Calculated properties

Q: What does r2SCAN give for Be9Ni in R3m (NSP calculation)?
A: The formation energy per atom is -0.04 eV per atom.

Task: estimate the r2SCAN result for PbYb2 in P63/mmc.
Answer: formation energy per atom -0.64 eV per atom
Measurements on PbYb2 (Pnma) find a formation enthalpy of -201 kJ/mol, or -0.6944 eV/atom (300 K, direct synthesis calorimetry).

Task: estimate the PBE result for O3Ti2Zr in P-62m.
Answer: formation energy per atom -2.54 eV per atom

Q: What does r2SCAN give for cobalt(II) metavanadate in I4/mmm?
A: The formation energy per atom is -2.21 eV per atom.

Task: estimate the LAK result for Ba2P4Si in I-42d.
Answer: formation energy per atom -0.94 eV per atom

Task: estimate the r2SCAN+rVV10 result for InP2Se6Tl in R-3.
Answer: formation energy per atom -0.33 eV per atom

Task: estimate the r2SCAN result for Co5Zn in P-3m1.
Answer: formation energy per atom 0.02 eV per atom

Task: estimate the r2SCAN+rVV10 result for sodium hexachlorotantalate in P42/m.
Answer: formation energy per atom -1.78 eV per atom
Experiment gives NaTaCl6 (phase not stated) a formation enthalpy of -1288.6 kJ/mol (single crystal, 298 K).